Simulation summary

| Formula | Symmetry | System | Functional | Remark | Result | lab value |
|---|---|---|---|---|---|---|
| zinc-blende CuCl | - | - | PBE+D3(BJ) | without LO-TO splitting | top zone-centre optical mode 165 cm-1 | highest zone-centre phonon 166 cm⁻¹ (4.2 K, inelastic neutron scattering) |
| CoNi<sub>3</sub>Si<sub>8</sub> | Pmmm | (001) in-plane biaxial strain of +2%, no out-of-plane cell relaxation | PBE | - | N(E) within ~0.4 eV of E<sub>F</sub> 0.241 states/eV per atom; total energy per atom referenced to zero strain 10.85 meV/atom; mean in-plane normal stress in the tension-positive convention 6.400 GPa | - |
| ordered Ge<sub>0.25</sub>Si<sub>0.75</sub> | R3m | - | PBEsol | - | E<sub>f</sub> 0.01 eV atom⁻¹ | - |
| TaP | I4<sub>1</sub>md | uniaxial strain ε = -4.5% along [100] | LDA | - | atomic volume 15.1 Å^3/atom | - |
| BaSrHf2O6 | P4/mmm | - | PBEsol | - | lattice parameter along the a axis 4.133 Å; c 8.266 Å; mass per unit volume 7.971 g cm⁻³; average nearest-neighbour interatomic distance 2.229 Å; shortest Sr–X distance (X in the first shell) 2.885 Å; longest Sr bond length in the first coordination shell 2.923 Å | - |
| Co<sub>3</sub>Pd | Imm2 | - | PBEsol | - | lattice parameter along the a axis 2.568 Å; b 8.193 Å; c 4.394 Å; mass per unit volume 10.17 g cm⁻³; average nearest-neighbour interatomic distance 2.481 Å; shortest Pd–X distance (X in the first shell) 2.510 Å | - |
| Ga3AlAs4 | P3m1 | - | r2SCAN | without LO-TO splitting | top zone-centre optical mode 371 cm-1 | - |
| defect chalcopyrite ZnGa<sub>2</sub>S<sub>4</sub> | - | +2% equibiaxial strain in (001) | AM05 | - | direction-averaged hole mass m<sub>h</sub> (harmonic mean) 0.482 m0; total energy per atom referenced to zero strain 3.191 meV/atom; mean in-plane normal stress in the tension-positive convention 1.243 GPa | - |
| hexagonal Y<sub>2</sub>O<sub>2</sub>S | - | - | PBEsol | without LO-TO splitting | top zone-centre optical mode 461 cm-1 | - |
| ordered Hf<sub>0.5</sub>Zr<sub>0.5</sub>O<sub>2</sub> | I4<sub>1</sub>/a | - | HSE06@PBE | - | computed band-gap energy 6.30 eV | - |
| InBN<sub>2</sub> | P3m1 | - | SevenNet-l3i5 (machine-learned potential) | - | E<sub>f</sub> 0.13 eV atom⁻¹ | - |
| CsMoF<sub>3</sub> | Pm-3m | - | r2SCAN | - | atomic volume 18.2 Å^3/atom | - |
| PbSi3C4 | Cm | on the lattice of SnSi3C4 | HSE06@PBE | - | computed band-gap energy 2.54 eV | - |
| Pd3Cu3Sb2 | R-3m | at 4 GPa | r2SCAN | - | atomic volume 15.1 Å^3/atom | - |
| orthorhombic MgGeN<sub>2</sub> | - | -2% equibiaxial strain in (001) | PET-OMat-S+D3(BJ) (machine-learned potential) | - | total energy per atom referenced to zero strain 10.31 meV/atom; mean in-plane normal stress in the tension-positive convention -7.264 GPa | - |
| L12 MnPt3 | Pm-3m | - | LDA | - | N(E) within ~0.2 eV of E<sub>F</sub> 0.889 states/eV per atom; mean Fermi velocity ⟨v<sub>F</sub>⟩ 3.626 10⁵ m/s; spin polarization around the Fermi energy 32.25 %; maximum local spin moment 3.599 μ_B | ordered moment 3.64 μB (Cu3Au type, for Mn, ordered state) |
| SnF2 | P41212 | +0.8% uniaxial strain along [100] | PBE | without LO-TO splitting | top zone-centre optical mode 414 cm-1 | - |
| monoclinic NiWO<sub>4</sub> | - | +1.5% equibiaxial strain in (001) | PBE | - | direction-averaged hole mass m<sub>h</sub> (harmonic mean) 2.519 m0; maximum local spin moment 1.567 μ_B; total energy per atom referenced to zero strain 3.507 meV/atom; mean in-plane normal stress in the tension-positive convention 3.667 GPa | NiWO4 (P2/c): ordered moment 2.25 μB (for Ni, by neutron diffraction, on a single crystal) |
| AgAl | Fd-3m | - | PBEsol | - | atomic volume 16.7 Å^3/atom | AgAl (R-3m): volume 17.18 Å³/atom (diffraction) |
| RbNaSe | Cmcm | - | HSE06@PBE | - | computed band-gap energy 2.02 eV | - |
| h-BN | P63/mmc | +3% biaxial strain in the (0001) plane | LDA | doubtful | direction-averaged hole mass m<sub>h</sub> (harmonic mean) 0.928 m0 | - |
| RuGe | Pm-3m | on the lattice of RuSi | CHGNet 0.3.0 (machine-learned potential) | - | incompressibility 419 GPa | - |
| Cu2HgHfS4 | I-42m | - | PBE | - | lowest zone-center optical phonon frequency (negative if imaginary) 39.42 cm-1 | - |
| ZrGeSiO<sub>6</sub> | P2 | fixed TiGeSiO<sub>6</sub> cell | PBEsol | doubtful | direction-averaged hole mass m<sub>h</sub> (harmonic mean) 2.551 m0 | - |
| InAl3O6 | Cm | - | r2SCAN | - | E<sub>f</sub> -2.92 eV atom⁻¹ | - |
| GeSnSSe | Amm2 | at 6 GPa | r2SCAN | - | N(E) within ~0.2 eV of E<sub>F</sub> 0.008 states/eV per atom | - |
| SnSSe | P-3m1 | -2.4% equibiaxial strain in (0001) | PBE+D3(BJ) | - | atomic volume 23.4 Å^3/atom | - |
| La4O4SSe | P2/m | +3.6% biaxial strain in the (001) plane | PBEsol | - | longest Se bond length in the first coordination shell 3.163 Å; perpendicular strain ε<sub>⊥</sub> along the (001) normal -3.144 % | - |
| Ga<sub>3</sub>AlB<sub>2</sub>N<sub>6</sub> | Amm2 | - | rev-vdW-DF2 | doubtful | direction-averaged hole mass m<sub>h</sub> (harmonic mean) 0.601 m0 | - |
| BaSrTi<sub>2</sub>O<sub>6</sub> | Cm | +2% equibiaxial strain in (001) | rigid-ion Morse (force field) | doubtful | lowest zone-center optical phonon frequency (negative if imaginary) 112.7 cm-1 | - |
| ordered Ta<sub>0.5</sub>Nb<sub>0.5</sub>C | R-3m | uniaxial strain ε = +2% along [11-20] | PBEsol | - | lattice parameter along the a axis 3.150 Å; c 15.32 Å; mass per unit volume 11.14 g cm⁻³; average nearest-neighbour interatomic distance 2.214 Å; shortest Nb–X distance (X in the first shell) 2.228 Å; longest Nb bond length in the first coordination shell 2.247 Å | - |
| MoCu<sub>2</sub>Al | F-43m | - | SevenNet-0 (machine-learned potential) | - | atomic volume 13.5 Å^3/atom | - |